With SevenNet-0 (machine-learned potential), we obtain for rhombohedral aluminum carbide [#166] an elastic stiffness coefficient c44 of 81.43 GPa, a VRH Poisson's ratio of 0.274, a longitudinal wave velocity of the polycrystalline aggregate of 9.621 km/s, an aggregate shear-wave velocity VS of 5.372 km/s and a Debye temperature from elastic constants of 784.8 K.
Experiment gives CaIn2O4 (orthorhombic, Pnma) a band gap of 3.88 eV (powder, diffuse reflectance). With SCAN, we obtain for CaIn2O4 [I4/mmm] a calculated minimum direct band gap of 1.296 eV.
Calculations on Ti2TaCu6 [#191] (external pressure of 4.5 GPa) with GGA-PBEsol yield a volume per atom of 13 A^3/atom.
With LDA, we obtain for Nb2SSeTe2 [#156] a DOS within ~0.2 eV of EF of 0.923 states/eV per atom.
With HISS, we obtain for CoNi3Sn2 [#164] ((0001) biaxial strain, ε = -2.4%) a calculated energy gap of 0.0 eV.
Calculations on Mn6Te5S [R3] with GGA-PBEsol yield a volume per atom of 20 A^3/atom.
Calculations on C2H10N2OSe3W [#14] with PET-OMat-S+D3(BJ) (machine-learned potential) (remark: doubtful: it relaxed to a cell whose proportions differ from the given one's by over 8%; without LO-TO splitting) yield a top zone-centre optical mode of 3096 1/cm.
Calculations on Si3Sn [Fm-3m] with r²SCAN yield a volume per atom of 18 A^3/atom.
Calculations on NbMo6 [#69] with GGA-PBEsol yield a lowest q = 0 optical phonon frequency ν_opt (minus sign if imaginary) of 62.64 1/cm.
With GGA-PBEsol, we obtain for ScInO3 [Pmn21] (on the lattice of YScO3) (remark: doubtful) an orientationally averaged effective hole mass (harmonic average) of 2.164 m0.
With mBEEF, we obtain for KVN2 [#227] a volume per atom of 17 A^3/atom.
With revTPSS, we obtain for LaCoIn5 [#123] (sheared by +2.25% between the [100] and [001] axes) a calculated energy gap of 0.0 eV.